Crystal, Symmetry, Theory, Result, experiment
Al2NbTi, "Fm-3m, cubic", LDA, formation enthalpy -0.15 eV per atom, -
Ta2ZrHfSi2, "Cm, monoclinic", r2SCAN, formation enthalpy -0.68 eV per atom, -
ferroselite (iron diselenide), -, r2SCAN, volume 16.4 Å³ per atom, "volume 16.48 Å³/atom (50 K, diffraction)"
Zn4TiSc3, "P4/mmm, tetragonal", PBEsol, stiffness matrix element C33 122.6 GPa; stiffness matrix element C44 80.17 GPa; VRH Poisson's ratio 0.279; longitudinal sound velocity vl (polycrystalline) 5.380 km s⁻¹; aggregate shear-wave velocity VS 2.977 km s⁻¹; elastic-constant Debye temperature TD 382.8 K, -